When RuIrNi4Al2C (P4/mmm, tetragonal) (+3.6% uniaxial strain parallel to [110]) is calculated with GGA-PBEsol, the atomic volume is 12 Å³ per atom.
We ran HSE on Mg2AgAlSe4 (I-42m, tetragonal) and found that its atomic volume is 26 Å³ per atom.
When Ta6FeP2 (P-62m, hexagonal) is calculated with HSE, the atomic volume is 16 Å³ per atom.
We ran rVV10 on C4N5S3 (P-1, triclinic) (under 1 GPa) and found that its atomic volume is 13 Å³ per atom. When C4N5S3 (P-1) at ambient pressure is measured, the volume is 13.91 Å³/atom (293 K, diffraction).
When InSeS (C2/m) is calculated with rVV10, the atomic volume is 24 Å³ per atom.
We ran HSE on MgVF6 (C2/m, monoclinic) (C2/m ordered phase, 56% dissimilar pairs) and found that its atomic volume is 14 Å³ per atom.
We ran HISS on MnFeRhGe (F-43m, cubic) (remark: doubtful) and found that its atomic volume is 14 Å³ per atom.
When Ir3Fe3Pt (Cmcm) is calculated with r²SCAN, the atomic volume is 14 Å³ per atom.
When NbW4Cr5 (P4/mmm, tetragonal) is calculated with PET-OMat-S (machine-learned potential), the atomic volume is 14 Å³ per atom.
When ordered GeS0.2Te0.8 (R-3m, rhombohedral) is calculated with MACE-MPA-0 (machine-learned potential), the atomic volume is 26 Å³ per atom.
We ran revTPSS on elemental rhodium (Fm-3m, cubic) (+1.2% uniaxial strain parallel to [111]) and found that its atomic volume is 14 Å³ per atom. In experiments on unstrained Rh (Fm-3m), the volume is 13.75 Å³/atom (diffraction).
We ran r²SCAN on Sr4Mg4SnPb3 (Pm, monoclinic) and found that its atomic volume is 30 Å³ per atom.
When scandium digermanate (C2/c, monoclinic) is calculated with rigid-ion Morse (force field) (remark: doubtful), the atomic volume is 13 Å³ per atom.
When Au3Cu (Pmmn, orthorhombic) is calculated with MACE-MPA-0 (machine-learned potential), the atomic volume is 17 Å³ per atom. In experiments on Au3Cu (Pm-3m), the volume is 15.58 Å³/atom (diffraction).
When CoAg2AuIn2 (P-4m2) is calculated with HSE, the atomic volume is 19 Å³ per atom.
When diindium trisulfide (P21/m, monoclinic) is calculated with GGA-PBEsol, the atomic volume is 23 Å³ per atom. Measurements on In2S3 (R-3c) find a volume of 21.83 Å³/atom (diffraction).
When selenious anhydride (P212121, orthorhombic) (under 3 GPa) is calculated with rev-vdW-DF2, the atomic volume is 13 Å³ per atom. Experimentally, SeO2 (P42/mbc) at ambient pressure has a volume of 14.65 Å³/atom (173 K, diffraction).
When BaMgSbH (P4/nmm, tetragonal) is calculated with WC, the atomic volume is 24 Å³ per atom.
When KScSeTe (R3m, rhombohedral) is calculated with DFT-LDA, the atomic volume is 27 Å³ per atom.
When MgLa2CoC (P4/mmm) is calculated with GGA-PBEsol, the atomic volume is 21 Å³ per atom.
When PdAl2Br4Cl2 (I4/mmm, tetragonal) is calculated with GGA-PBEsol, the atomic volume is 24 Å³ per atom.
When ordered HgSn0.5Si0.5As2 (Fmm2, orthorhombic) is calculated with PET-OMAD-S (machine-learned potential), the atomic volume is 26 Å³ per atom.
When FeSi-type ruthenium monosilicide (P213, cubic) is calculated with HSE, the atomic volume is 13 Å³ per atom.
When BiInTe3 (R3m, rhombohedral) is calculated with PET-OMat-S+D3(BJ) (machine-learned potential), the atomic volume is 32 Å³ per atom.